First-principles data

| crystal | space group | measured | method | remark | result |
|---|---|---|---|---|---|
| cubic NiPdCuSb | #216 | - | r2SCAN | - | ε″ (interband, 3 eV) 11; ε″ (interband, 5 eV) 5.5 |
| tetragonal La2RhAu3Zn4 | #115 | - | r2SCAN | - | reflectivity (450 nm) 60 %; reflectivity (550 nm) 53 %; reflectivity (633 nm) 58 %; reflectivity (650 nm) 60 % |
| triclinic C8H6F3N5O2 | #2 | - | r2SCAN+rVV10 shifted to the HSE06 gap | - | energy at which direct absorption first reaches 1 per micrometre 4.58 eV; calculated excess of the optical onset over the energy gap 0.25 eV; energy at which direct absorption first reaches 10 per micrometre 4.63 eV; α at 589 nm (direct transitions only) 0.00 per μm; ideal solar cell efficiency for a 0.5 μm thick absorber with direct absorption only 0.0 % |
| orthorhombic CsCuMgF6 | #74 | - | r2SCAN | - | average electron effective mass 5.80 m_e |
| orthorhombic FrNdZnSe3 | #63 | - | r2SCAN+rVV10 | 4f levels left out | energy above the hull (EAH) 0.0 meV atom⁻¹; calculated density 5.81 g/cm3; SOC-corrected formation energy -1.612 eV atom⁻¹ |
| monoclinic BiRhBr6 | #5 | - | r2SCAN+rVV10 | - | Bader volume averaged over Bi sites 22.1 Å³; Bader volume averaged over Rh sites 14.7 Å³; Bader volume averaged over Br sites 34.8 Å³ |
| tetragonal Ni12Ge3Sb | #123 | - | r2SCAN | - | optical absorption per unit volume of a small spherical particle in water between 400 and 700 nm 18 μm²/μm³; optical absorption per unit volume of a small spherical particle in water between 700 and 1350 nm 2.4 μm²/μm³ |
| triclinic C13H12N4O2S2 | #2 | - | r2SCAN+rVV10 | - | b-axis hole effective mass 6.1 m_e; hole effective mass perpendicular to the bc plane 19 m_e |
| Na2ErSbS4 | P2/m | - | r2SCAN shifted to the HSE06 gap | - | index of refraction at 589 nm almost perpendicular to the ab-plane 2.67; nb(589 nm) 3.02; refractive index n at 5° from [100] (λ = 589 nm) 3.08 |
| tetragonal HfZr2Pd9 | #123 | - | r2SCAN | - | electric field gradient Vzz at Hf -0.47 ×10²¹ V/m²; hafnium electric field gradient (EFG) asymmetry parameter 0.00; Hf NQCC (absolute value) 38.6 MHz; highest NQR transition frequency for Hf 8.26 MHz; electric field gradient Vzz at Zr 0.26 ×10²¹ V/m²; zirconium electric field gradient (EFG) asymmetry parameter 0.00 |
| tetragonal Pt5InAs | #123 | - | r2SCAN | - | reflectivity (450 nm) 59 %; reflectivity (550 nm) 64 %; reflectivity (633 nm) 63 %; reflectivity (650 nm) 63 % |
| monoclinic Cs3AuO2 | #14 | - | r2SCAN+rVV10 | - | average Bader charge of Cs 0.78 e; average Bader charge of Au 0.10 e; average Bader charge of O -1.22 e |
| orthorhombic ordered In1.5Ga4.5Sn | #71 | - | r2SCAN | - | electric field gradient Vzz at Sn -3.90 ×10²¹ V/m²; tin electric field gradient (EFG) asymmetry parameter 0.92 |
| tetragonal Ru3Al2Sn | #123 | - | r2SCAN | - | avg. Im ε_inter for λ from 800 to 2500 nm 4.8 |
| FeIn2SbO7 | Imma | - | r2SCAN+U | - | energy above the hull (EAH) 84 meV atom⁻¹; calculated density 6.74 g/cm3; SOC-corrected formation energy -1.732 eV atom⁻¹ |
| monoclinic Ba2ThZrS6 | #14 | - | r2SCAN+rVV10 | - | calculated energy gap 2.15 eV |
| C8H4N2 | Pmn21 | - | r2SCAN+rVV10 | - | calculated density 1.34 g/cm3 |
| monoclinic Pb5CdTe6 | #12 | - | r2SCAN+rVV10 | - | E_f -0.47 eV atom⁻¹ |
| monoclinic CsTl2NbBr8 | #10 | - | HSE06 | - | calculated smallest direct gap 1.17 eV; calculated energy gap including spin-orbit interaction 1.15 eV; calculated smallest same-k valence-to-conduction gap with SOC 1.16 eV |
| orthorhombic Sr2Pd3Sn4 | #69 | - | r2SCAN | - | intraband plasma frequency 3.81 eV; root-mean-square Fermi velocity 5.27 ×10⁵ m/s; resistivity–mean free path product (ρλ) 19.0 ×10⁻¹⁶ Ω m²; plasma frequency along the direction where it is lowest 3.46 eV; largest intraband plasma frequency 4.32 eV; product of resistivity and electron mean free path along the most favourable axis 15.3 ×10⁻¹⁶ Ω m² |
| Sr2RhO5 | Pnma | - | r2SCAN | - | calculated energy gap 0.74 eV |
| monoclinic Ga2SeS2 | #9 | - | HSE06 | - | calculated energy gap 2.21 eV |
| Zr3Ni2Rh2As4 | Pm | - | r2SCAN | - | density of states at the Fermi energy 0.73 per eV per atom |
| Mg6GaSn5 | P2/m | - | r2SCAN | - | L* value 88; CIE 1976 a* coordinate -1; CIELAB b* 0.00; CIELAB chroma C* 2 |
| Ti2Ni2AlBi | I-42d | - | r2SCAN | - | effective mass of holes in the a–b plane 2.0 m_e; c-axis hole effective mass 1.8 m_e |
| tetragonal La2Rh2In | #127 | - | r2SCAN | - | spectral width of the indefinite-permittivity range 0.00 eV; avg. Im ε_inter for λ from 800 to 2500 nm 47 |
| rhombohedral LaYSeS | #160 | - | HSE06 | - | calculated energy gap 0.00 eV |
| triclinic Gd2Ge2O7 | #1 | - | r2SCAN | - | compression modulus 121 GPa |
| orthorhombic NiPt | #59 | Ni0.5Pt0.5 (alloy, Fm-3m): saturation moment per atom = 0.22 μB (average moment per atom) | r2SCAN | - | magnetisation μ0M 0.56 T; spin polarisation P(EF) -74 % |
| orthorhombic C4H6N8O4 | #43 | - | r2SCAN+rVV10 | - | energy separation ΔE to the next valence band 0.00 eV |
| rhombohedral Ba2Pd3Cu | #166 | - | r2SCAN | - | Bader volume averaged over Ba sites 23.2 Å³; Bader volume averaged over Pd sites 21.4 Å³; Bader volume averaged over Cu sites 16.4 Å³ |
| MgMn4Si8O22 | P1 | - | r2SCAN+U | - | elastic constant C45 8.9 GPa; elastic constant C46 0.5 GPa; elastic constant C56 -17.4 GPa |